With hybrid DFT (HSE06), we obtain for Lu2O2(SeO3) [No. 36] a theoretical band gap of 5.5 eV.

With r2SCAN+rVV10, we obtain for YMgAgP2 [No. 156] a formation energy of -1.0 eV/atom.

Calculations on Sc3Zr3BeP2 [No. 189] with DFT (r2SCAN) yield a formation energy of -0.7 eV/atom.

With r2SCAN+U, we obtain for KFePdF6 [No. 47] a formation energy of -2.3 eV/atom.

Calculations on CAS2 (CaAl2Si2O8) [No. 165] with DFT (r2SCAN) yield an electronic permittivity by r2SCAN of 2.53.

Calculations on FeCr4VS8 [No. 10] with hybrid DFT (HSE06) yield a formation energy of -1.1 eV/atom.

With DFT (r2SCAN), we obtain for Mg3Rh3PtBi [No. 166] a formation energy of -0.5 eV/atom.

With DFT (r2SCAN), we obtain for MnNi6Al [No. 225] a density of 8.16 g/cm³, an energy above competing phases of 16 meV/atom, a cohesive energy of 4.64 eV/atom and a states at Fermi level of 0.54 per eV per atom.

Calculations on Sr2NCl [R-3m] with DFT (r2SCAN) yield a density of 4.05 g/cm³, an energy above competing phases of -95 meV/atom and a cohesive energy of 4.10 eV/atom.

With DFT (r2SCAN), we obtain for Na2ZnCo2O5 [No. 12] a density of 5.47 g/cm³, an energy above competing phases of 35 meV/atom and a cohesive energy of 4.29 eV/atom.

Calculations on CsLaMgTe2S [No. 63] with r2SCAN, under hydrostatic pressure yield a bulk modulus under hydrostatic pressure of 18 GPa.

With a fit to the RPA's screening (on r2SCAN's bands), we obtain for K3MgH5 [No. 140] an inverse range of the screening of 1.16 Å⁻¹.

Calculations on K2Ba4Si2O9 [No. 87] with DFT (r2SCAN) yield a formation energy of -2.9 eV/atom.

Calculations on Cs2NaCrF6 [No. 166] with r2SCAN+U (remark: the magnetic order is undecided) yield a largest atomic moment of 2.42 μB, a magnetisation of 0.21 T and a lead of parallel spins over the best other order of 0.0 meV per magnetic atom.

With DFT (r2SCAN), we obtain for K2ZnTe2 [No. 72] a theoretical least direct gap of 2.56 eV. As measured, it has a band gap of 3.0 eV (powder, optical).

With an independent-particle absorption spectrum with spin-orbit coupling (PBE, with HSE06's shift), we obtain for Sc3RhO6 [No. 148] (gap: HSE06, wavelength: 589, thickness: 500) a Abbe number with spin-orbit coupling of 28.5.